Volume: theory against experiment

### C4H14Na2O9S4 (Pc)
| source | value | notes |
|---|---|---|
| r2SCAN+rVV10 | 10.15 Å³/atom | calculated |
| experiment | 10.60 Å³/atom | 150 K, diffraction |

### C4O4N2SBr2 (C2/c)
| source | value | notes |
|---|---|---|
| r2SCAN+D4 | 16.65 Å³/atom | calculated |
| experiment | 17.30 Å³/atom | 296 K, diffraction |

### Ag(VO)2(PO4)2 (P21/c)
| source | value | notes |
|---|---|---|
| r2SCAN+U | 12.03 Å³/atom | calculated |
| experiment | 12.06 Å³/atom | diffraction |

### CsAl3(Se2O5)3(SeO3)2 (P-62c)
| source | value | notes |
|---|---|---|
| r2SCAN+rVV10 | 14.57 Å³/atom | calculated |
| r2SCAN | 14.97 Å³/atom | calculated |
| experiment | 14.72 Å³/atom | 293 K, diffraction |

### K5Te3 (I4/m)
| source | value | notes |
|---|---|---|
| PBE | 39.01 Å³/atom | calculated |
| r2SCAN | 38.09 Å³/atom | calculated |
| r2SCAN+rVV10 | 36.98 Å³/atom | calculated |
| experiment | 38.71 Å³/atom | diffraction |
| experiment | 37.56 Å³/atom | diffraction |

### Li2Se (Fm-3m)
| source | value | notes |
|---|---|---|
| LDA | 16.75 Å³/atom | calculated |
| PW91 | 18.44 Å³/atom | calculated |
| PET-OMat-S (machine-learned potential) | 18 Å³/atom | calculated |
| experiment | 18.05 Å³/atom | diffraction |

### C6H8Br2HgN2 (P-1)
| source | value | notes |
|---|---|---|
| r2SCAN+rVV10 | 12.27 Å³/atom | calculated |
| experiment | 12.79 Å³/atom | 100 K, diffraction |

### LaAg3Al2 (P6/mmm)
| source | value | notes |
|---|---|---|
| PBEsol | 19.69 Å³/atom | calculated |
| rev-vdW-DF2 | 20.66 Å³/atom | calculated |
| HSE06 | 20.53 Å³/atom | calculated |
| r2SCAN | 20.23 Å³/atom | calculated |
| PET-OMat-S (machine-learned potential) | 20.52 Å³/atom | calculated |
| experiment | 20.21 Å³/atom | diffraction |

### C6H14O (C2/m)
| source | value | notes |
|---|---|---|
| r2SCAN+rVV10 | 7.61 Å³/atom | calculated |
| experiment | 8.32 Å³/atom | 123 K, diffraction |

### parawollastonite (CaSiO3) (P21/c)
| source | value | notes |
|---|---|---|
| r2SCAN0 | 13.09 Å³/atom | calculated |
| r2SCAN | 13.25 Å³/atom | calculated |
| experiment | 13.25 Å³/atom | diffraction |
| experiment | 13.22 Å³/atom | diffraction |
| experiment | 13.24 Å³/atom | diffraction |

### C5H6ClN3O2 (P-1)
| source | value | notes |
|---|---|---|
| r2SCAN+rVV10 | 9.87 Å³/atom | calculated |
| experiment | 10.45 Å³/atom | 100 K, diffraction |

### C10H10Cl10Cu3N2 (P-1)
| source | value | notes |
|---|---|---|
| r2SCAN+rVV10 | 14.39 Å³/atom | calculated |
| experiment | 14.90 Å³/atom | 150 K, diffraction |